DFT results

r²SCAN predicts that FeYN2 [P4/nmm, no. 129] has a volume of 14 Å³ per atom.
Measurements on LuLaO3 (perovskite, Pnma) find an optical gap of 5.6 eV. HSE06 gives LuLaO3 [C2/m, no. 12] a computed least direct gap of 5.53 eV and a density of 8.16 g/cm³.
r²SCAN predicts that LiMn2AsS [P4/nmm] has a density of 3.90 g/cm³ and a cohesive energy of 3.61 eV/atom.
PBE predicts that Gd2GaAsS2 [P-3m1] has a largest atomic moment of 6.89 μB, a magnetisation of 0.00 T and a lead of parallel spins over the best other order of -8 meV per magnetic atom.
r2SCAN+rVV10 gives Ga3CuPt [P3m1, no. 156] a magnetic moment of 0.0 μB per atom.
r²SCAN gives Mn2CuF6 [C2/m, no. 12] a density of 4.37 g/cm³, an energy above competing phases of 44 meV/atom and a cohesive energy of 4.23 eV/atom.
r2SCAN+rVV10 predicts that TlLiTe [Pnma, no. 62] has a computed band gap of 1.4 eV.
r²SCAN predicts that CaAu2Ga2 [P4/nmm] has a formation energy of -0.6 eV per atom.
r²SCAN gives VRb4P2H2 [I4/mmm, no. 139] a density of 2.50 g/cm³, a cohesive energy of 2.57 eV/atom and a states at Fermi level of 0.023 per eV per atom.
In experiments on ZnSiO3 (R-3), the density is 5.253 g/cm³ (ilmenite, X-ray density, powder X-ray diffraction). r²SCAN predicts that ilmenite-type ZnSiO3 has a density of 5.24 g/cm³, an energy above competing phases of 115 meV/atom and a cohesive energy of 5.31 eV/atom.
r²SCAN gives tetragonal KSbF6 [P42/mcm, no. 132] a magnetic moment of 0.0 μB per atom.
r²SCAN gives BiCs2Cl5 [C2/m, no. 12] a computed least direct gap of 4.17 eV.
PBE predicts that Pb2OF2 [P42/nmc, no. 137] has a magnetic moment of 0.0 μB per atom.
r2SCAN+U predicts that Mn2O3(OH) [C2/m] has a bulk modulus of 136 GPa.
Experiment gives LuRh4B4 (Ccce) a volume of 11.36 Å³/atom (diffraction). PBE gives LuRh4B4 [P42/nmc] a volume of 12 Å³ per atom.
r²SCAN predicts that Pt7NiHo2 [Pm, no. 6] has a volume of 17 Å³ per atom.
HSEsol gives CuCdBS3 [Cc] a formation energy of -0.6 eV per atom.
In the lab, FeRbF4 (Pbcm) shows a volume of 15.30 Å³/atom (diffraction). r2SCAN+U gives FeRbF4 [I41/a, no. 88] a volume of 18 Å³ per atom.
r²SCAN predicts that CeThO4 [P4/mmm] has a density of 8.60 g/cm³, an energy above competing phases of 9 meV/atom and a cohesive energy of 7.49 eV/atom.
When NiF2 (P42/mnm) is measured, the volume is 11.11 Å³/atom (diffraction). r2SCAN+U gives rutile-type NiF2 a volume of 11 Å³ per atom.
As measured, Fe2O3 (α (hematite), R-3c) has a density of 5.26 g/cm³. r2SCAN+U+rVV10 gives Fe2O3 [Pnma] a density of 4.83 g/cm³ and an energy above competing phases of 57 meV/atom.
r2SCAN+rVV10 gives ZnLi2S2 [P-4m2, no. 115] a volume of 18 Å³ per atom.
r²SCAN predicts that Mn3SeS2 [Imm2, no. 44] has a volume of 22 Å³ per atom.
As measured, CrK2Cl4 (phase not stated) has a formation enthalpy of -303.6 kcal/mol, or -1.881 eV/atom. r2SCAN+U predicts that CrK2Cl4 [P4/mmm, no. 123] has a formation energy of -1.9 eV per atom.